Simulation summary

SnZrSe4 [P-3m1, No. 164], -1.2% biaxial strain in the (0001) plane; MACE-MPA-0+D3(BJ) (machine-learned potential); elastic strain energy 2.842 meV/atom; half-trace of the in-plane stress tensor (compression negative) -1.557 GPa
K2SnGeCl6 [Pm], +1.5% biaxial strain in the (100) plane, other dimensions held; LAK; electron effective mass 2.15 m₀
ZrHfSr2O6 [I4/m, No. 87]; MACE-MPA-0+D3(BJ) (machine-learned potential); E_f -3.6 eV atom⁻¹
Ge2ZrSiO6 [Pmm2, No. 25], on the lattice of Ge2ZrTiO6; DFT (PBE); computed energy band gap 1.7 eV
AlGaInSb3 [P3m1, No. 156]; DFT (PBEsol); calculated density 5.178 g cm⁻³; mean nearest-neighbor separation 2.683 Å; a 4.435 Å; cell parameter along the c axis 10.86 Å; average distance from the Sb site to its 4 nearest neighbors 2.717 Å
Au3CuSn4 [P-3m1]; DFT (PBEsol); lowest zone-center optical phonon frequency (negative if imaginary) 47.14 cm^-1
SnPI [P3m1]; vdW-DF2; lowest zone-center optical phonon frequency (negative if imaginary) 13.14 cm^-1
NiAs-type niobium(II) sulfide, +1% biaxial strain in the (0001) plane; DFT (PBEsol); lowest zone-center optical phonon frequency (negative if imaginary) 155.1 cm^-1
RbCoZn3F9 [P1]; DFT (r2SCAN); net spin moment 0.2 μ_B/atom
TaNb2N3 [Immm]; revPBE; density of electronic states g(E) within roughly 0.2 eV on either side of the Fermi level 0.462 states/eV per atom
ZrSi3C4 [P3m1, No. 156]; DFT (PBE); a 3.197 Å; cell parameter along the c axis 10.77 Å; calculated density 3.892 g cm⁻³; mean nearest-neighbor separation 1.938 Å
FeBi2ScO6 [R3, No. 146], +2.4% uniaxial strain along [0001], other dimensions held; DFT (PBEsol) (remark: doubtful); electron effective mass 3.46 m₀
Cd2STe [P-4m2, No. 115], +1.5% biaxial strain in the (110) plane, other dimensions held; DFT (PBE) (remark: without LO-TO splitting); highest Γ-point phonon frequency 209 cm^-1
bcc elemental iron [Im-3m, No. 229]; DFT (PBEsol); net spin moment 2.1 μ_B/atom [experimental value: saturation moment per atom = 2.22 μB (magnetization)]
TaSi7C8 [R3m, No. 160], +2.4% uniaxial strain along [0001]; PET-MAD-S 1.6 (machine-learned potential); elastic strain energy 8.680 meV/atom; longitudinal stress in uniaxial tension (+) or compression (−) 10.72 GPa
Ru2NbTa [P4/mmm, No. 123]; DFT (r2SCAN); density of electronic states g(E) within roughly 0.2 eV on either side of the Fermi level 1.018 states/eV per atom; mean Fermi speed 4.849 10⁵ m/s
NbTa2Si6 [C222, No. 21], +2.4% biaxial strain in the (001) plane, other dimensions held; DFT (PBE); density of electronic states g(E) within roughly 0.2 eV on either side of the Fermi level 0.363 states/eV per atom; elastic strain energy 21.04 meV/atom; half-trace of the in-plane stress tensor (compression negative) 9.113 GPa
GaIn3N4 [P63mc, No. 186]; DFT (PBEsol); total-energy difference E − E_Pm -17.20 meV/atom
Sb2Hf2O7 [Fd-3m, No. 227]; SevenNet-0 (machine-learned potential); mean atomic volume 14 A^3/atom
Na2AgBi3S6 [C2/m]; DFT (r2SCAN) (remark: doubtful: it includes the strain energy of another functional's geometry); E_f -0.7 eV atom⁻¹
GeSi7 [P-43m, No. 215]; GFN1-xTB (tight binding); total-energy difference E − E_P1 -3.23 meV/atom
NbSi3C2Ge2 [Amm2, No. 38]; DFT (r2SCAN); calculated density 4.559 g cm⁻³; mean nearest-neighbor separation 2.043 Å; a 3.699 Å; b 6.176 Å; cell parameter along the c axis 11.05 Å; average distance from the Nb site to its 2 nearest neighbors 2.078 Å
AlGa5N4P2 [Cm, No. 8]; PET-OMat-S (machine-learned potential); E_f -0.4 eV atom⁻¹
InSe (indium(II) selenide) [R3m, No. 160], +1.5% biaxial strain in the (0001) plane, other dimensions held; B3LYP; computed energy band gap 1.0 eV [experimental value: unstrained InSe (R3m): band gap = 1.22 eV (modulated reflectance at room temperature)]
HfSiO4 (hafnium(IV) silicate) [F-43m, No. 216], -3.6% uniaxial strain along [111], other dimensions held; DFT (PBEsol); lowest zone-center optical phonon frequency (negative if imaginary) -109.1 cm^-1; direction-averaged optical dielectric constant 2.241 [experimental value: unstrained HfSiO4 (phase not stated): electronic permittivity = 3.8]
Tb2Fe9Ni3As7 [P-6]; DFT (PBE); mean atomic volume 14 A^3/atom
CO2 (carbon dioxide) [P3121, No. 152]; GW (G0W0@PBEsol); computed energy band gap 9.1 eV
SnGeSi6 [R3m], +3.6% biaxial strain in the (0001) plane; DFT (r2SCAN); lowest zone-center optical phonon frequency (negative if imaginary) 103.2 cm^-1
In2PAs [R3m, No. 160]; DFT (PBE); mean atomic volume 28 A^3/atom
Al4NSb3 [Cmmm, No. 65]; PET-OMat-S (machine-learned potential); E_f 0.3 eV atom⁻¹
AlGa2As3 [Imm2, No. 44]; DFT (PBEsol); computed energy band gap 0.9 eV
AlB7As8 [Imm2]; GFN1-xTB (tight binding); lowest zone-center optical phonon frequency (negative if imaginary) -368.4 cm^-1